Simulation summary

DFT-LDA run on Ca1 Cu1 P1 (P6₃/mmc, no. 194), Mg_Cu center, sublattice concentration 1/8 (remark: doubtful) finished: average DOS within approximately ±0.4 eV of the Fermi level = 0.233 states/eV per atom
WC run on Cr1 Ge3 La1 (P6₃/mmc, no. 194) finished: average DOS within approximately ±0.4 eV of the Fermi level = 0.389 states/eV per atom, spin polarisation of the electronic states near the Fermi level = -17.75 %, maximum local spin moment = 1.321 Bohr magnetons; vs expt.: ordered moment 1.25 μB (hexagonal BaNiO3-type, for Cr)
r2SCAN meta-GGA run on Al1 C1 Hf1 Ta1 (P3̄m1, no. 164), neutral Vac_C center (next to 6 Ta), periodic cell with 32 atoms finished: average DOS within approximately ±0.4 eV of the Fermi level = 0.403 states/eV per atom
GGA-PBE run on YScTa2Ga4As4 (C222) finished: average DOS within approximately ±0.4 eV of the Fermi level = 0.440 states/eV per atom